Task: estimate the HSE03 result for Ga2InAs3 (R3, rhombohedral).
Answer: calculated widest gap near the Fermi level 0.596 eV and calculated gap between filled and empty levels 0.596 eV

Task: estimate the HSE06@PBE result for a neutral In-on-Al antisite (site 2 of 2) in InGa2Al5N8 (P-42m) (32-atom cell).
Answer: calculated widest gap near the Fermi level 3.410 eV and calculated gap between filled and empty levels 3.410 eV

Task: estimate the HSE06@PBE result for neutral S on the Se site in Zn2Cd2S3Se (P3m1, trigonal) (cell size N_atoms = 32).
Answer: calculated widest gap near the Fermi level 1.890 eV and calculated gap between filled and empty levels 1.890 eV

Q: What does PBE+D3(BJ) give for ScSbSeTe2 (R3m, rhombohedral)?
A: The calculated widest gap near the Fermi level is 0.461 eV and the calculated gap between filled and empty levels is 0.461 eV.

Measurements on CoAl2O4 (Fd-3m) find a band gap of 3.9 eV (powder, nanostructure, diffuse reflectance).
Task: estimate the HSE06 hybrid DFT result for a neutral Co-on-Al antisite in CoAl2O4 (Fd-3m) (28-atom cell).
Answer: calculated widest gap near the Fermi level 3.454 eV, calculated gap between filled and empty levels 3.454 eV, net spin moment of the cell 0.000 μB and largest spin moment on one atom 2.678 μB

Task: estimate the HSE06 hybrid DFT result for a neutral Se vacancy in Cd2SSe (P3m1) (36-atom cell).
Answer: calculated widest gap near the Fermi level 2.400 eV and calculated gap between filled and empty levels 2.400 eV

Experimentally, ZnMgO2 (alloy, P63mc) has a band gap of 4.5 eV (film).
Task: estimate the r2SCAN meta-GGA result for a Sb substitutional on Mg (site 3 of 3) in ZnMgO2 (Pm, monoclinic) (1 in every 6 substituted).
Answer: calculated widest gap near the Fermi level 1.526 eV and calculated gap between filled and empty levels 0.000 eV

As measured, undoped BiSbSe2Te (tetradymite solid solution, R-3m) has a band gap of 0.3 eV (77 K, scanning tunneling spectroscopy).
Q: What does r²SCAN+D3(BJ) give for neutral Te on the Bi site in BiSbSe2Te (R3m, rhombohedral) (cell size N_atoms = 35)?
A: The calculated widest gap near the Fermi level is 0.696 eV and the calculated gap between filled and empty levels is 0.000 eV.

Task: estimate the DFT (PBEsol) result for SrF2 (I4/mmm, tetragonal) ((001) biaxial strain, ε∥ = -2.25%).
Answer: calculated widest gap near the Fermi level 6.923 eV and calculated gap between filled and empty levels 6.923 eV

Q: What does DFT (PBE) give for CsAs4F13 (I-4)?
A: The calculated widest gap near the Fermi level is 5.392 eV and the calculated gap between filled and empty levels is 5.392 eV.

Task: estimate the DFT-LDA result for a Hg substitutional on In in GaInSSe (P-6m2, hexagonal) (1 in every 8 substituted).
Answer: calculated widest gap near the Fermi level 0.259 eV and calculated gap between filled and empty levels 0.000 eV

Task: estimate the SCAN result for ZnMg3SiGeO8 (P3m1, trigonal).
Answer: calculated widest gap near the Fermi level 4.072 eV and calculated gap between filled and empty levels 4.072 eV

Task: estimate the HSE06 hybrid DFT result for molybdenite (MoS2) (P63/mmc, hexagonal).
Answer: calculated widest gap near the Fermi level 1.477 eV and calculated gap between filled and empty levels 1.477 eV

Task: estimate the DFT (PBE) result for neutral As on the Al site (next to 2 As and 2 Sb) in Al2In2AsSb3 (Pmm2, orthorhombic) (cell size N_atoms = 32).
Answer: calculated widest gap near the Fermi level 0.402 eV and calculated gap between filled and empty levels 0.402 eV

Q: What does DFT (PBEsol) give for a C substitutional on N (next to 3 Si) in Sn3Si3N8 (P-6, hexagonal) (1 in every 16 substituted)?
A: The calculated widest gap near the Fermi level is 0.570 eV and the calculated gap between filled and empty levels is 0.570 eV.

Experimentally, AlLaO3 (R-3c) has a band gap of 5.6 eV (single crystal, optical measurement).
Task: estimate the r²SCANh result for rhombohedral AlLaO3 (R-3c, rhombohedral).
Answer: calculated widest gap near the Fermi level 5.390 eV and calculated gap between filled and empty levels 5.390 eV